DFT results

As measured, unstrained ZnSe (F-43m) has a volume of 22.76 Å³/atom (diffraction). Calculations on zinc-blende ZnSe (uniaxially strained by +1% along [001]) with WC yield a mean atomic volume of 22.3 Å3/atom.